We ran HSE on ZnInPS [R3m] and found that its calculated band gap is 1.68 eV. We ran r2SCAN+rVV10 on RhHgTl3 [C2/m] and found that its calculated band gap is 0.00 eV. When Mg2Si2AsP3 [C2] is calculated with HSE, the calculated band gap is 1.93 eV. Measurements on NbAl3 (tI8 (Al3Ti type), I4/mmm) find a band gap of 0 eV (a metal, no gap). When niobium trialuminide (NbAl3) [Pm-3m] is calculated with r²SCAN, the calculated band gap is 0.00 eV. When SbTeCl [P3m1] is calculated with HSE, the calculated band gap is 1.66 eV. We ran DD-r2SCANH with spin-orbit coupling on Ba3Te2O9 [R-3c] and found that its calculated band gap is 5.94 eV. Experiment gives CuGaO2 (R-3m) a band gap of 2.55 eV (powder, optical absorption). When delafossite copper(I) gallium oxide is calculated with r²SCAN, the calculated band gap is 1.30 eV. We ran QSGW on BeCdSn2P4 [I-4] and found that its calculated band gap is 1.82 eV. When RhSbSe [P213] is calculated with HSE, the calculated band gap is 1.19 eV. We ran r2SCAN+rVV10 on Hg3HfSe2Cl6 [P21/c] and found that its calculated band gap is 3.24 eV. We ran HSE on Mg2SnGeN4 [Pc] and found that its calculated band gap is 3.05 eV. We ran HSE on LiNb2O5 [Cmcm] and found that its calculated band gap is 0.00 eV. We ran r²SCAN on spinel zinc gallium oxide and found that its calculated band gap is 3.23 eV. When La4O4Se2S [Amm2] is calculated with r2SCAN+rVV10, the calculated band gap is 1.94 eV. We ran HSE on CuMn3Br8 [C2/m] and found that its calculated band gap is 0.78 eV. When HgP2 [P63/mmc] is calculated with r2SCANh, the calculated band gap is 0.65 eV.